Simulation summary

GGA-PBEsol gives CaSc2ZrO6 (space group R-3) an elastic stiffness coefficient c33 of 127.3 GPa, an elastic stiffness coefficient c44 of 36.26 GPa, a ν_VRH of 0.260, a longitudinal sound speed in the polycrystalline material of 7.086 km/s, a speed of sound (shear waves, polycrystal) of 4.034 km/s and a Debye temperature derived from elastic moduli of 555.6 K. GGA-PBEsol predicts that Nb3Ni2 (space group I4/mmm) has an elastic stiffness coefficient c33 of 294.0 GPa, an elastic stiffness coefficient c44 of 63.97 GPa, an intraband plasma frequency ωp (isotropic average) of 4.933 eV, a Drude plasma frequency for light polarized in the basal plane of 5.475 eV, a Drude plasma energy ħω_p along the c axis of 3.610 eV and a direction-averaged ρλ of 8.857 10⁻¹⁶ Ω m². GGA-PBEsol predicts that Nb2AlN (space group P63/mmc) has an elastic stiffness coefficient c33 of 352.9 GPa, an elastic stiffness coefficient c44 of 156.5 GPa, a ν_VRH of 0.259, a longitudinal sound speed in the polycrystalline material of 7.292 km/s, a speed of sound (shear waves, polycrystal) of 4.158 km/s and a Debye temperature derived from elastic moduli of 574.4 K. GGA-PBEsol gives HfRu2B2 (space group I4/mmm) an elastic stiffness coefficient c33 of 365.5 GPa, an elastic stiffness coefficient c44 of 115.1 GPa, a ν_VRH of 0.334, a longitudinal sound speed in the polycrystalline material of 5.888 km/s, a speed of sound (shear waves, polycrystal) of 2.937 km/s and a Debye temperature derived from elastic moduli of 430.4 K. GGA-PBEsol gives Hf3N (space group P6322) an elastic stiffness coefficient c33 of 297.9 GPa, an elastic stiffness coefficient c44 of 83.94 GPa, a ν_VRH of 0.282, a longitudinal sound speed in the polycrystalline material of 4.521 km/s, a speed of sound (shear waves, polycrystal) of 2.492 km/s and a Debye temperature derived from elastic moduli of 321.6 K. GGA-PBEsol predicts that K3Ta2SbO9 (space group P-3m1) has an elastic stiffness coefficient c33 of 322.7 GPa, an elastic stiffness coefficient c44 of 147.5 GPa, a ν_VRH of 0.229, a longitudinal sound speed in the polycrystalline material of 7.362 km/s, a speed of sound (shear waves, polycrystal) of 4.365 km/s and a Debye temperature derived from elastic moduli of 618.6 K. GGA-PBEsol gives RbScSnBr6 (space group P312) an elastic stiffness coefficient c33 of 9.20 GPa, an elastic stiffness coefficient c44 of 5.28 GPa, a ν_VRH of 0.356, a longitudinal sound speed in the polycrystalline material of 2.156 km/s, a speed of sound (shear waves, polycrystal) of 1.021 km/s and a Debye temperature derived from elastic moduli of 102.1 K. GGA-PBEsol gives AgInTe2 (space group R-3m) an elastic stiffness coefficient c33 of 85.60 GPa, an elastic stiffness coefficient c44 of 32.05 GPa, a ν_VRH of 0.324, a longitudinal sound speed in the polycrystalline material of 3.541 km/s, a speed of sound (shear waves, polycrystal) of 1.807 km/s and a Debye temperature derived from elastic moduli of 203.3 K. In the lab, AgInTe2 (I-42d) shows a Debye temperature of 155.9 K (extrapolated to 0 K). In the lab, AgInTe2 (diamond-like, I-42d) shows a longitudinal speed of sound of 3.159 km/s (ceramic, ultrasonic resonance interference) and a transverse speed of sound of 1.516 km/s (ceramic, ultrasonic resonance interference). HSE predicts that BaCaCd2Ag2 (space group P-3m1) has an elastic stiffness coefficient c33 of 35.78 GPa, an elastic stiffness coefficient c44 of 12.10 GPa, a ν_VRH of 0.319, a longitudinal sound speed in the polycrystalline material of 2.913 km/s, a speed of sound (shear waves, polycrystal) of 1.501 km/s and a Debye temperature derived from elastic moduli of 162.8 K. GGA-PBEsol predicts that NbIr4 (space group I4/m) has an elastic stiffness coefficient c33 of 523.5 GPa, an elastic stiffness coefficient c44 of 239.7 GPa, a ν_VRH of 0.264, a longitudinal sound speed in the polycrystalline material of 5.522 km/s, a speed of sound (shear waves, polycrystal) of 3.127 km/s and a Debye temperature derived from elastic moduli of 423.5 K. GGA-PBEsol gives InB3P4 (space group P-4m2) an elastic stiffness coefficient c33 of 257.3 GPa, an elastic stiffness coefficient c44 of 91.89 GPa, a ν_VRH of 0.239, a calculated Vickers hardness (empirical relation) of 12.40 GPa, a longitudinal sound speed in the polycrystalline material of 7.799 km/s and a speed of sound (shear waves, polycrystal) of 4.566 km/s. HSE gives La3Mg2Ga (space group P-3m1) an elastic stiffness coefficient c33 of 93.21 GPa, an elastic stiffness coefficient c44 of 23.00 GPa, a ν_VRH of 0.231, a longitudinal sound speed in the polycrystalline material of 3.861 km/s, a speed of sound (shear waves, polycrystal) of 2.284 km/s and a Debye temperature derived from elastic moduli of 243.6 K.